Computed values

formula; symmetry; functional; remark; result; observed
cation-ordered wurtzite Zn3WN4; -; HSEsol; -; "theoretical minimum direct band gap 4.13 eV; ρ 7.56 g cm⁻³; energy relative to competing phases -130 meV/atom"; -
trigonal zirconium molybdate; P-3m1; HSE06 hybrid DFT; -; theoretical minimum direct band gap 4.68 eV; -
orthorhombic zinc tantalate; -; HSE06 hybrid DFT; -; "theoretical minimum direct band gap 5.66 eV; theoretical fundamental gap including spin–orbit effects 5.55 eV; ρ 8.44 g cm⁻³; energy relative to competing phases -1 meV/atom"; band gap = 4.36 eV
monoclinic Ag2In2GeS6; Cc; HSE06 hybrid DFT; -; "theoretical minimum direct band gap 2.02 eV; theoretical fundamental gap including spin–orbit effects 2.01 eV"; optical gap = 2.0 eV (single crystal, 200 K), band gap = 2.3 eV (monoclinic)
SbTe2F6; P-1; HSE06 hybrid DFT; -; theoretical minimum direct band gap 1.54 eV; -
rhombohedral InSnBr3; R3c; HSE06 hybrid DFT; -; theoretical minimum direct band gap 3.42 eV; -
CuHg2BSe4; I-4; HSE06 hybrid DFT; -; "theoretical minimum direct band gap 0.72 eV; theoretical fundamental gap including spin–orbit effects 0.62 eV"; -
orthorhombic ordered Sn0.75Ge0.25O2; Immm; HSE06 hybrid DFT; -; "theoretical minimum direct band gap 2.97 eV; ρ 6.80 g cm⁻³; energy relative to competing phases 35 meV/atom"; -
tetragonal Be2SnSiAs4; I-4; HSE06 hybrid DFT; -; theoretical minimum direct band gap 1.69 eV; -
CaAu2P4; Fddd; HSE06 hybrid DFT; -; "theoretical minimum direct band gap 1.00 eV; theoretical fundamental gap including spin–orbit effects 0.43 eV"; -
tetragonal Cs2HgGeTe4; I-42m; HSE06 hybrid DFT; -; "theoretical minimum direct band gap 1.45 eV; theoretical fundamental gap including spin–orbit effects 0.78 eV"; -
Cs4ZnO3; P21/c; HSE06 hybrid DFT; -; theoretical minimum direct band gap 3.17 eV; -
AgMgGaTe3; Cm; HSE06 hybrid DFT; -; "theoretical minimum direct band gap 1.04 eV; theoretical fundamental gap including spin–orbit effects 0.93 eV; ρ 5.06 g cm⁻³; energy relative to competing phases 27 meV/atom"; -
trigonal ScInTe3; P3m1; HSE06 hybrid DFT; -; "theoretical minimum direct band gap 1.35 eV; theoretical fundamental gap including spin–orbit effects 0.87 eV"; -
cubic ordered Cd0.25Zn0.75Se; P-43m; HSE06 hybrid DFT; -; "theoretical minimum direct band gap 2.15 eV; theoretical fundamental gap including spin–orbit effects 2.01 eV"; Cd0.25Zn0.75Se (alloy, F-43m): band gap = 2.46 eV (film, 15 K, photoluminescence)
HoScO3; Pnma; HSE06 hybrid DFT; 4f levels left out; "theoretical minimum direct band gap 6.40 eV; theoretical fundamental gap including spin–orbit effects 6.40 eV"; HoScO3 (Pnma): optical gap = 5.95 eV (extrapolated as a direct gap, at an unstated temperature, by spectroscopic ellipsometry, on a film), band gap = 5.95 eV (film, ellipsometry)